{"formula": "Ag3GeF7", "sg": "R3m, No. 160", "xc": "PBEsol", "remark": "doubtful", "hole mass (harmonic mean over directions) [m_e]": 4.050}
{"formula": "rock-salt NbC", "sg": "Fm-3m", "xc": "PBEsol", "volume [Å³ per atom]": 11.0, "measured": "volume = 11.16 Å³/atom (diffraction)"}